Computed values

1. LaFeO<sub>3</sub> (lanthanum ferrite) (R-3c), +−+− spin arrangement: r²SCAN calculated band gap 1.7 eV
2. Zr<sub>4</sub>SnC<sub>2</sub>Sb (P-6m2), at p = 6 GPa: r²SCAN calculated band gap 0.0 eV
3. NiIr2Si2 (P-3m1), on the lattice of RuIr2Si2: DFT-LDA DOS within ~0.2 eV of E<sub>F</sub> 0.560 states/eV per atom
4. Ba<sub>2</sub>IrInO<sub>6</sub> (C2/m): r²SCAN calculated band gap 0.0 eV
5. Hg<sub>2</sub>Cd<sub>4</sub>S<sub>3</sub>Se<sub>3</sub> (P3m1): HSE volume 27 Å³/atom
6. In<sub>3</sub>Ag<sub>2</sub>Co<sub>2</sub>Sb<sub>3</sub> (P3m1): SCAN calculated band gap 0.0 eV
7. HfZr2Ru4Ge2Si2 (Immm), on the lattice of HfZr2Ni4Ge2Si2: r²SCAN DOS within ~0.4 eV of E<sub>F</sub> 0.505 states/eV per atom, Voigt–Reuss–Hill shear modulus 75.44 GPa, E<sub>Hill</sub> 208.2 GPa, Poisson's ratio (Voigt–Reuss–Hill average) 0.380, longitudinal sound speed in the polycrystalline material 6.204 km s⁻¹, aggregate shear-wave velocity V<sub>S</sub> 2.732 km s⁻¹
8. SnTe<sub>2</sub> (tin ditelluride) (P-6m2): rev-vdW-DF2 theoretical density 6.586 g/cm^3, ⟨d<sub>NN</sub>⟩ 3.098 Å, lattice parameter a 4.217 Å, c lattice constant 24.49 Å, ⟨d<sub>NN</sub>⟩ (Sn site, 6-fold coordination) 3.102 Å
9. vacancy-ordered double perovskite cesium tellurium iodide: N12 calculated E<sub>g</sub>^dir 1.766 eV
10. Sc<sub>6</sub>RuTe<sub>2</sub> (P-62m), under uniaxial strain of -2.25% in the [1-100] direction, other dimensions fixed: MACE-MPA-0 (machine-learned potential) strain energy 3.391 meV per atom, uniaxial stress (+ tensile, − compressive) -2.240 GPa
11. KBaP (F-43m): DFT-LDA electron effective mass 0.26 m_0
12. delafossite silver indium oxide, under biaxial strain of -2% in the (11-20) plane: HSE electron effective mass 0.35 m_0
13. Sr3N2 (C2/m), -1.5% uniaxial strain along [100]: r²SCAN maximum first-shell bond length around nitrogen 2.979 Å, mean transverse strain ε<sub>trans</sub> 0.607 %
14. Ni<sub>2</sub>Cu<sub>7</sub> (P-31m): PBEsol+SOC calculated band gap 0.0 eV
15. BaRuAs (P4/nmm): HSE06+D3(BJ) heat of formation -0.8 eV/atom
16. Ba<sub>2</sub>PbTiO<sub>6</sub> (Fm-3m), under biaxial strain of +3% in the (001) plane: GGA-PBEsol volume 15 Å³/atom
17. Y6Ga2O (Fm-3m): AM05 DOS within ~0.2 eV of E<sub>F</sub> 0.800 states/eV per atom
18. SrNb<sub>2</sub>O<sub>6</sub> (strontium metaniobate) (P-31m), under biaxial strain of -1.6% in the (0001) plane: HSE volume 14 Å³/atom [experimental value: unstrained SrNb2O6 (P21/c): volume 13.18 Å³/atom (diffraction)]
19. Ta<sub>2</sub>WVTe<sub>8</sub> (P3m1), under biaxial strain of +1.6% in the (0001) plane: HSE maximum site-projected spin moment 1.525 μB
20. ordered Sc<sub>2</sub>Si<sub>1.5</sub>Ge<sub>0.5</sub>O<sub>7</sub> (R-3m): MS-B86bl (remark: doubtful: it includes the strain energy of another functional's geometry) heat of formation -2.9 eV/atom
21. Sr<sub>5</sub>PbSe<sub>6</sub> (P-31m), in the unit cell of Sr<sub>5</sub>PbTe<sub>6</sub>: DFT-LDA calculated band gap 2.3 eV
22. GaBN2 (P-4m2): GGA-PBEsol single-crystal elastic constant C13 176.4 GPa, single-crystal elastic constant C33 504.6 GPa, single-crystal elastic constant C44 212.5 GPa, Poisson's ratio (Voigt–Reuss–Hill average) 0.225, empirical-model Hv 26.91 GPa, longitudinal sound speed in the polycrystalline material 9.653 km s⁻¹
23. Mn<sub>3</sub>Ni<sub>2</sub> (P4/mmm): GGA-PBEsol (remark: doubtful) lattice parameter a 2.755 Å, c lattice constant 15.28 Å, theoretical density 8.082 g/cm^3, ⟨d<sub>NN</sub>⟩ 2.470 Å
24. L12 FePd<sub>3</sub> (Pm-3m), moments aligned ferromagnetically: WC DOS within ~0.4 eV of E<sub>F</sub> 0.966 states/eV per atom, spin polarisation near the Fermi level -48.41 %, maximum site-projected spin moment 3.328 μB [experimental value: FePd3 (Cu3Au type, Pm-3m): ordered moment 3.1 μB (for Fe, atomically ordered, neutron diffraction)]
25. IrPt<sub>2</sub>Cu<sub>3</sub> (Pmmm): GGA-PBEsol DOS within ~0.2 eV of E<sub>F</sub> 0.748 states/eV per atom, Voigt–Reuss–Hill shear modulus 73.92 GPa, E<sub>Hill</sub> 200.9 GPa, Poisson's ratio (Voigt–Reuss–Hill average) 0.359, longitudinal sound speed in the polycrystalline material 4.551 km s⁻¹, aggregate shear-wave velocity V<sub>S</sub> 2.136 km s⁻¹
26. C<sub>11</sub>H<sub>6</sub>ClO<sub>3</sub>P (P-1), at p = 4.5 GPa: HSE06+D3(BJ) calculated band gap 3.0 eV
27. Rb2Li2SeTe (P4mm): r²SCAN (remark: doubtful: two programs disagree under PBEsol) directionally averaged hole effective mass (harmonic mean) 0.902 m_0
28. AlB2-type vanadium diboride (P6/mmm): r²SCAN DOS within ~0.2 eV of E<sub>F</sub> 0.380 states/eV per atom, mean carrier speed at the Fermi energy 5.144 10⁵ m/s, Voigt–Reuss–Hill shear modulus 256.3 GPa, E<sub>Hill</sub> 596.8 GPa, single-crystal elastic constant C11 719.0 GPa, single-crystal elastic constant C12 122.5 GPa [experimental value: Young's modulus 510 GPa]
29. YCrFeCoC (Pmmm), under biaxial strain of -3% in the (001) plane: HISS magnetic moment per atom 1.0 μ_B/atom
30. AuAg2Te2 (C2/m): HSE DOS within ~0.2 eV of E<sub>F</sub> 0.117 states/eV per atom
31. Ir<sub>8</sub>Li<sub>3</sub>ZnGe<sub>4</sub> (I4/mmm), in the unit cell of Co<sub>8</sub>Li<sub>3</sub>ZnGe<sub>4</sub>: GGA-PBEsol ⟨d<sub>NN</sub>⟩ 2.413 Å, ⟨d<sub>NN</sub>⟩ (Ir site, 14-fold coordination) 2.595 Å
32. Co<sub>2</sub>In<sub>2</sub>SnSb (R3m): DFT-LDA DOS within ~0.2 eV of E<sub>F</sub> 0.727 states/eV per atom